Compound; Space group; System; Functional; Remark; Result; expt.
Mg2NiPd3Al2; I4mm; -; PBEsol; -; bulk modulus K 124 GPa; -
MgHgS2; R-3m; -; WC; -; lowest q = 0 optical phonon frequency ν_opt (minus sign if imaginary) 82.05 cm-1; -
In4CuNi; P4/mmm; -; PBEsol; -; ΔEf -0.09 eV per atom; -
RhV; Pmma; -; SevenNet-l3i5 (machine-learned potential); without LO-TO splitting; highest Γ-point phonon frequency 218 cm-1; -
K2CoF2Br2; C2/m; -; PBEsol; -; bulk modulus K 25 GPa; -
Hg2Cu3S5; R3m; -; PET-OMat-S (machine-learned potential); -; lowest q = 0 optical phonon frequency ν_opt (minus sign if imaginary) 23.23 cm-1; -
Ca2SF2; I4/mmm; -; PBE0; -; maximum phonon frequency at Γ (simulation cell) 418.5 cm-1; -
PtCu3; R-3m; in the unit cell of Cu3Ni; HSE12s; -; "near-Fermi-level density of states (DOS, window half-width ≈ 0.2 eV) 0.274 states/eV per atom; average electron speed at the Fermi level 10.02 10⁵ m/s"; -
BaSiP2O8; C2/m; -3% strain applied along the [010] axis; r²SCAN; -; total (electronic + ionic) dielectric constant 7.7; -
CoAg2Ba2O2Se2; I4/mmm; -; PBEsol; -; "a-axis length 4.029 angstrom; unit cell dimension c 21.06 angstrom; ρ 7.181 g/cm3; mean distance to the closest neighbouring atom 2.490 angstrom"; a = 4.215 Å (298 K, time-of-flight powder neutron diffraction)
NbLaO4; Cmc2_1; -; HSE06; -; atomic volume 13.6 A^3/atom; NbLaO4 (C2/c): volume = 13.95 Å³/atom (diffraction)
TaLiS3; R3c; -; HSE06; -; calculated direct gap Eg,dir 1.656 eV; -
Ga4Se3S; P6_3mc; -; HSE06+D3(BJ); -; bulk modulus K 38 GPa; -
Ga3Ru4Mn; R-3m; -; r²SCAN; not the ground state; ΔEf -0.33 eV per atom; -
Cu2ZnSnS3Se; P1; -; HSE06; -; ΔEf -0.57 eV per atom; -
ZnMnIn2F6; Fm-3m; -; MACE-MPA-0 (machine-learned potential); without LO-TO splitting; highest Γ-point phonon frequency 422 cm-1; -